HSE06+BSE run on BBiO₄Sr (#12) finished: binding energy of the lowest zero-momentum exciton = 0.575 eV, lowest bright exciton energy = 3.769 eV, refractive index n at 589 nm with electron-hole interaction = 2.252
GW (G0W0@r2SCAN) run on Ba₂GeO₆Si (#4) finished: calculated E_gap = 6.53 eV
HSE06 run on GeHf₂ (#140), under uniaxial strain of +0.5% in the [110] direction finished: calculated E_gap = 0.00 eV [lab value: unstrained GeHf2 (I4/mcm): band gap = 0 eV (metallic, no gap)]
rVV10 run on S₂Se₆Te₂Ti₅ (#156) finished: E_f = -1.07 eV per atom
AM05 run on HfWTi2Si4 (Pm), on the lattice of HfZrTi2Si4 finished: density of states N(E) averaged over approximately E_F ± 0.2 eV = 0.556 states/eV per atom
HSE06 run on CuGaSe₄Sn (#82) finished: calculated E_gap = 1.58 eV [lab value: CuGaSe4Sn (tetragonal): band gap = 1.42 eV]
HSE06 run on Ir₂Si₃ (#164) finished: E_f = -0.55 eV per atom
mBEEF run on AsP₃Te₆ (#8) (remark: doubtful: it includes the strain energy of another functional's geometry) finished: E_f = 0.18 eV per atom
PBEsol run on Mn2InSbO6 (R3) (remark: not the ground state) finished: net spin moment = 0.99 Bohr magnetons per atom
optPBE-vdW run on Ba4Tl3InBi4 (Cm) finished: volume = 41.4 Å3/atom
HISS run on BiBr₆CsSr (#149) finished: calculated E_g^dir = 4.818 eV
PET-MAD-S 1.6 (machine-learned potential) run on F₆Li₂Ti (#225) finished: volume = 12.1 Å3/atom [lab value: F6Li2Ti (P42/mnm): volume = 10.64 Å³/atom (diffraction)]
HSE06 run on CdInRh₂ (#225) finished: calculated E_gap = 0.00 eV
PBEsol run on As₄GeSnZn₂ (#82) (remark: without LO-TO splitting) finished: highest Γ-point phonon frequency = 255 cm^-1
B3LYP run on C₂GeSi (#115) finished: calculated E_gap = 3.01 eV
PBEsol+DMFT run on CdCo₂P₂ (#139) finished: max. long-lived d moment (PM state) = 0.197 μB, largest instantaneous d-shell magnetic moment = 1.358 μB, mass enhancement m*/m = 1.364